Simulation summary

Zr₂PdAgF₁₁ [C2/m] by DFT (r2SCAN) → computed band-gap energy 1.38 eV
Lu2Mg3Sn3 [P4/mmm] by DFT (r2SCAN) → enthalpy of formation -0.34 eV per atom
Ti₃B₂O [Cmmm] by DFT-PBE → density 4.84 g/cc, energy relative to competing phases 6 meV atom⁻¹, energy of cohesion 6.67 eV per atom, N(EF) 0.43 per eV per atom
LiNaTe [P-62m] by DD-RSH-CAM with spin-orbit coupling → computed band-gap energy 3.66 eV
Li2BeH4 [P-42c] by DFT (r2SCAN) → enthalpy of formation -0.27 eV per atom
ReCaSrC₂ [Pnma] by DFT (r2SCAN) → density 5.66 g/cc, energy of cohesion 5.42 eV per atom, N(EF) 0.21 per eV per atom
chalcopyrite silver gallium sulfide by DFT (r2SCAN) → density 4.66 g/cc, energy relative to competing phases -71 meV atom⁻¹, energy of cohesion 3.54 eV per atom [lab value: density 4.7 g/cm³ (chalcopyrite, 298 K)]
ReOs [Pnma] by DFT-PBE → enthalpy of formation -0.09 eV per atom
Al₃La₂Br₁₅ [R32] by DFT (r2SCAN) → mean atomic volume 55.5 Å3/atom
K₃VO₄ (potassium orthovanadate) [I-42m] by DFT (r2SCAN) → density 2.60 g/cc, energy relative to competing phases 57 meV atom⁻¹, energy of cohesion 4.64 eV per atom
ThSeO₃F₂ [P-1] by r2SCAN+rVV10 → computed band-gap energy 4.59 eV
Ti₂HO [P-3m1] by DFT (r2SCAN) → net magnetization 0.00 μB/atom
SnCdAg₂Se₄ [I-4] by r2SCAN+rVV10 → density 5.74 g/cc, energy relative to competing phases 7 meV atom⁻¹, energy of cohesion 3.13 eV per atom [lab value: SnCdAg2Se4 (orthorhombic, Cmc21): density 5.821 g/cm³ (X-ray density)]
BaAg2SnS4 [I222] by DFT (r2SCAN) → mean atomic volume 25.4 Å3/atom [lab value: volume 24.78 Å³/atom (diffraction)]
EuSeO₃ [Pmn2₁] by DFT (r2SCAN) → density 5.44 g/cc, energy of cohesion 4.56 eV per atom
K₂CrCl₄ (potassium tetrachlorochromate(II)) [Cmce] by DFT (r2SCAN) → max. atomic moment 3.45 Bohr magnetons, μ0M 0.24 T, energy by which FM order is favored over the best competing order 0.0 meV per magnetic atom
TaK₃Te₄ [I-43m] by DFT-PBE → mean atomic volume 40.5 Å3/atom
hexagonal Li3P [P63/mmc] by DFT (r2SCAN) → density 1.47 g/cc, energy relative to competing phases -126 meV atom⁻¹, energy of cohesion 2.83 eV per atom [lab value: density 1.43 g/cm³ (Na3As type, 298 K)]
Sb₂O₃ (antimony trioxide) [Ama2] by r2SCAN+rVV10 → density 5.33 g/cc, energy relative to competing phases 34 meV atom⁻¹, energy of cohesion 4.24 eV per atom [lab value: Sb2O3 (phase not stated): cohesive energy 4.14 eV per atom (heats of formation); Sb2O3 (valentinite, Pccn): density 5.79 g/cm³]
Cs2SbBrCl4 [Cm] by hybrid DFT (HSE06) → computed band-gap energy 3.81 eV
OsTe2 [Pa-3] by DFT (r2SCAN) → net magnetization 0.00 μB/atom
NH₄VCl₃ [C222₁] by r2SCAN+rVV10 → max. atomic moment 2.46 Bohr magnetons, μ0M 0.00 T, energy by which FM order is favored over the best competing order -13 meV per magnetic atom
Cs2AgFeF6 [R-3m] by r2SCAN+U → enthalpy of formation -2.58 eV per atom
AuRbS [Cmcm] by hybrid DFT (HSE06) → computed smallest direct band-gap energy Eg,dir 3.14 eV
H2Cl2O5 [Cm] by r2SCAN+D4 → mean atomic volume 13.7 Å3/atom
LiBaInSb2 [P2/m], no spin by DFT (r2SCAN) → enthalpy of formation -0.84 eV per atom
Sn₃Ir₃Hf₂Lu [Imm2] by DFT (r2SCAN) → enthalpy of formation -0.78 eV per atom
Cu₄Tl₃Te₄ [I4/mmm], spin-restricted by DFT (r2SCAN) → enthalpy of formation -0.18 eV per atom
melanothallite (Cu₂OCl₂) by r2SCAN+rVV10 → density 4.18 g/cc, energy relative to competing phases 3 meV atom⁻¹, energy of cohesion 3.54 eV per atom [lab value: density 4080 kg/m³]
CrGd₂S₄ [I-42d] by DFT-PBE → density 4.75 g/cc, energy relative to competing phases 97 meV atom⁻¹, energy of cohesion 4.97 eV per atom
FeKP [P4/nmm] by DFT (r2SCAN) → max. atomic moment 2.64 Bohr magnetons, μ0M 0.00 T, magnitude of the spin polarization at the Fermi level 0.0 %, energy by which FM order is favored over the best competing order -344.9 meV per magnetic atom
BaHCl (barium hydride chloride) [P4/nmm] by DFT-PBE → mean atomic volume 23.6 Å3/atom [lab value: volume 23.29 Å³/atom (diffraction)]